Calculated properties

NbTa3As4O20 [Pm] / SevenNet-0+D3(BJ) (machine-learned potential) / volume per atom: 16 A^3/atom
Y2TaNbO8 [P1] / MACE-MPA-0 (machine-learned potential) / volume per atom: 12 A^3/atom
(100)-oriented HfO2 surface [Pca21], 7.8-Å-thick slab / GGA-PBEsol / electron affinity χ: 3.1 eV [experimental value: HfO2 (phase not stated): electron affinity = 2.5 eV]
InSb [Pmmn] / GGA-PBE / volume per atom: 29 A^3/atom [experimental value: InSb (F-43m): volume = 33.85 Å³/atom (diffraction)]